| compound | space group | system | theory | remark | highest-frequency Γ mode without LO–TO splitting [cm-1] | lab value |
|---|---|---|---|---|---|---|
| macedonite (PbTiO$_{3}$) | - | -2% uniaxial strain along [100] | DFT-PBEsol | without LO-TO splitting | 716 | unstrained PbTiO3 (tetragonal perovskite, P4mm): highest zone-centre phonon = 626.8 cm⁻¹ (ceramic, 300 K, unpolarised Raman) |
| Ti2RuSi2 | Immm | - | DFT-r2SCAN | without LO-TO splitting | 509 | - |
| CuAl$_{5}$ | I4/mcm, #140 | - | PET-MAD-S 1.6 (machine-learned potential) | without LO-TO splitting | 383 | - |
| LaIr$_{5}$Al$_{2}$ | I4/mmm, #139 | - | SG4 | without LO-TO splitting | 375 | - |